First-principles data

ordered Sr1.5Ca1.5AuZn0.5Hg0.5 (space group Amm2), +2.4% biaxial strain parallel to (001) by DFT-PBEsol -> longest distance from Au to its first shell of neighbours 3.314 Å, strain normal to the (001) plane -2.300 %
GaTe, sheet, +1.5% biaxial strain in its plane by PBE+D4 -> electron affinity 3.8 eV
VMoS4, 2D sheet by optB86b-vdW -> calculated band gap 0.0 eV
Ge3SSe2 (space group P-3m1) by B3LYP -> calculated smallest direct gap 0.818 eV
CdFePBr, sheet by DFT-HSE06 (remark: not the ground state) -> calculated band gap 0.0 eV
MgZnO2 (space group P-4m2) by DFT-PBEsol -> lattice constant a 3.238 Å, lattice constant c 9.039 Å, density 4.265 g/cm³, mean distance to the nearest neighbour 1.971 Å, shortest distance from Mg to its first shell of neighbours 1.967 Å, longest distance from Mg to its first shell of neighbours 1.982 Å
trigonal Se (space group P3221), +0.5% biaxial strain parallel to (0001) by PBE+D3(BJ) -> energy relative to the unstrained cell 0.067 meV/atom, mean in-plane stress, positive in tension 0.149 GPa
HfSnSe2Te2, 2D sheet, in-plane εxx = εyy = +3% by RPBE -> calculated band gap 0.0 eV
AgCuBr2 (space group P-4m2), with the lattice vectors of AgCuCl2 by vdW-DF-cx (remark: doubtful: it relaxed to a cell whose proportions differ from the given one's by over 8%; without LO-TO splitting) -> highest zone-center phonon frequency 215 cm-1
NbWS4, 2D sheet, in-plane εxx = εyy = +3.6% by RPBE -> density of states within about 0.2 eV of the Fermi level 0.407 states/eV per atom
ordered In0.25Ga0.75N (space group Cm) by HSE06@PBE -> calculated band gap 2.2 eV; vs experiment: In0.25Ga0.75N (alloy, wurtzite, P63mc): band gap = 2.71 eV (film, spectroscopic ellipsometry)
Fe2CoPt2Ru3 (space group Pmm2), with the lattice vectors of Fe2CoPt2Ni3 by DFT-PBEsol -> spin polarisation near the Fermi level 3.35 %, largest spin moment on one atom 2.511 μB